Simulation summary

compound, space group, system, method, remark, result, experiment
CaCrO3, Pnma, -, PBEsol, -, shear modulus 102 GPa; Young's modulus 262 GPa, -
SrGa4Se7, Pc, (001) surface, r2SCAN+rVV10, may be polar, surface energy 0.47 J/m², -
MgNiIn4, I4/mcm, -, r2SCAN+rVV10, -, net magnetic moment 0.00 μB per atom, -
VBO₄, "I4̄, tetragonal", -, "r2SCAN, harmonic", -, lowest optical phonon at Γ (negative if imaginary) by r2SCAN 117 cm⁻¹; highest phonon at Γ without the LO shift by r2SCAN 1068 cm⁻¹; lowest phonon among the waves that double the cell (negative if imaginary) by r2SCAN -14 cm⁻¹; top of the phonon spectrum by r2SCAN 1130 cm⁻¹, -
Zn₂Si₂As₃P, "C2, monoclinic", -, HSEsol, -, calculated least direct gap 1.68 eV; calculated band gap with spin-orbit coupling 1.63 eV; density 4.49 g/cm³; energy above competing phases 3 meV/atom, -
AgScO₂, "P6₃/mmc, hexagonal", -, a thermal average over PBEsol's bands (fitted to HSE06's), -, holes' conductivity mass on HSE06's bands 2.201 mₑ, -
BaMg₂S₃, "Immm, orthorhombic", -, "AMSET without the carriers' screening of phonons (r2SCAN's bands fitted to HSE06's, with spin-orbit coupling)", -, mobility of electrons at 900 K by AMSET 6 cm²/(V s); peak power factor with electrons at 900 K by AMSET 2.4 μW/(cm K²); Seebeck coefficient with 10¹⁹ electrons per cm³ at 900 K by AMSET -339 μV/K; peak figure of merit with electrons at 900 K for an assumed lattice 0.18; mobility of electrons at 900 K by AMSET along the second-best axis 6 cm²/(V s); rate at which polar phonons scatter electrons in the pure crystal at 900 K 583.9 per ps, -
MgInGaTe4, I-4, -, r2SCAN, -, bulk modulus 27 GPa, -
InHf3N2, P63/mmc, (20-21) surface, r2SCAN, -, surface energy 1.72 J/m², -
YbSe₂, "I4/mcm, tetragonal", -, r2SCAN, -, net magnetic moment 0.00 μB per atom, -
Rb₂N₂Cl (112) surface, "C2/m, monoclinic", -, r2SCAN+rVV10, -, surface energy 0.28 J/m², -
BaWN₃, "P2₁/c, monoclinic", -, HSE06+D3, -, formation energy -0.65 eV per atom, -
AgZn₂AlTe₄, "I4̄2m, tetragonal", -, r2SCAN, -, electron-phonon coupling λ with 0.1 holes per atom in r2SCAN 0.41; logarithmic mean energy of the phonons that couple with 0.1 holes per atom in r2SCAN 7.4 meV; superconducting temperature by anisotropic theory with 0.1 holes per atom in r2SCAN 0.3 K; superconducting temperature with 0.1 holes per atom in r2SCAN 0.3 K, -
CaGaN, "P4/nmm, tetragonal", -, G₀W₀@r2SCAN, -, narrowing of the bands at the Fermi level by G0W0 from r2SCAN -5 %; occupied bandwidth by G0W0 from r2SCAN 4.05 eV; quasiparticle weight Z at the Fermi level by G0W0 from r2SCAN 0.691, -
MgHgCd2S4, I-42m, -, r2SCANh, -, static dielectric constant 9.8, -
SnTa₃S₆, "P6₃/mcm, hexagonal", -, r2SCAN, -, root-mean-square Fermi velocity 4.23 10⁵ m/s; plasma frequency along a 2.86 eV; plasma frequency along b 2.86 eV; plasma frequency along c 0.57 eV, -
Ba2N, R-3m, -, linear response in r2SCAN, -, electron-phonon coupling λ 0.40, -
rock-salt zinc(II) oxide, "Fm3̄m, cubic", -, B3LYP, without LO-TO splitting, highest zone-center phonon frequency 199 cm⁻¹, "ZnO (P63mc): highest zone-centre phonon = 551.7 cm⁻¹ (single crystal, 10 K, inelastic neutron scattering)"
Zn5Te4S, Imm2, -, HSE06, -, calculated least direct gap 2.00 eV; calculated band gap with spin-orbit coupling 1.80 eV, -
GaAl₂N₃, "Cmc2₁, orthorhombic", temperature: 300, r2SCAN, -, lattice thermal conductivity in its best direction at 300 K by the Boltzmann equation in r2SCAN 113.31 W/(m K); mean lattice thermal conductivity with one isotope of each element at 300 K by the Boltzmann equation in r2SCAN 113.74 W/(m K); share of the heat-carrying phonons' scattering that is by four-phonon collisions at 300 K by the Boltzmann equation in r2SCAN 2.0 %; free path beyond which half of the heat is carried at 300 K by the Boltzmann equation in r2SCAN 640.7 nm; lattice thermal conductivity along a at 300 K by the Boltzmann equation in r2SCAN 106.24 W/(m K); lattice thermal conductivity along b at 300 K by the Boltzmann equation in r2SCAN 109.73 W/(m K), -
ScGaO₃, "C2/m, monoclinic", "gap: HSE06, wavelength: 589, thickness: 500", "r2SCAN with independent particles and HSE06's gap, at long wavelengths", -, long-wave refractive index by independent particles 1.89; long-wave birefringence by independent particles 0.066, -
pyrochlore samarium zirconate, -, -, r2SCANh, -, volume 13.5 Å³ per atom, -
potassium heptafluoroprotactinate(V), "C2/c, monoclinic", (312̄) surface, r2SCAN, -, surface energy 0.27 J/m², -
Mg3ZnSe4, P-43m, -, r2SCAN+rVV10, -, bulk modulus 54 GPa, -
Co₃Al₄, "R3̄m, rhombohedral", -, r2SCAN, the magnetic order is undecided, largest atomic moment 0.51 μB; magnetisation 0.00 T; size of the spin polarisation at Fermi level 0.00 %; lead of parallel spins over the best other order -1 meV per magnetic atom, -
Ca3ZnSi2, Pnma, -, r2SCAN, -, volume 24.9 Å³ per atom, -
Fe₇Co, "Im3̄m, cubic", -, "r2SCAN, Reuss's bound at 300 K", -, Reuss bulk modulus at 300 K by r2SCAN 179.4 GPa, -
SrZr₄Te₈, "C2/m, monoclinic", -, PBEsol, -, net magnetic moment 0.00 μB per atom, -
La4Ir6O19, I23, -, r2SCAN, -, volume 12.8 Å³ per atom, -
Ag₂HgSiTe₂Se₂ (111̄) surface, "C2, monoclinic", -, r2SCAN, -, surface energy 0.21 J/m², -
Y₃CuSiSe₇, "P6₃, hexagonal", -, an optimally tuned hybrid (PBE-based), -, tuned share of exact exchange at short range 32.1 %; spread of the Wannier function that it's tuned on 2.82 Å², -
rhabdophane-type samarium orthophosphate, -, -, r2SCAN+rVV10, -, formation energy -3.28 eV per atom, "SmPO4 (monazite, P21/c): formation enthalpy = -1966 kJ/mol (powder, 298.15 K, high temperature drop solution calorimetry)"